Calculated properties

## hexagonal BN, [11-20] axis strained uniaxially by +1%
HSE06+BSE results
binding energy Eb of the lowest-energy direct exciton: 0.785 eV
E_opt (first bright exciton): 5.171 eV
real part of the complex refractive index at 589 nm with excitonic effects: 2.191
experimental value: unstrained BN (3-coordinated, P63/mmc): refractive index 1.952 (at 589 nm, mean over crystal directions); unstrained BN (hexagonal, P63/mmc): exciton binding energy 130 meV

## BaCoSO (P21/m)
PBEsol+DMFT results
calculated bandgap: 2.74 eV
experimental value: BaCoSO (Cmcm): band gap 1.3 eV (single crystal, 295 K, optical conductivity from reflectance)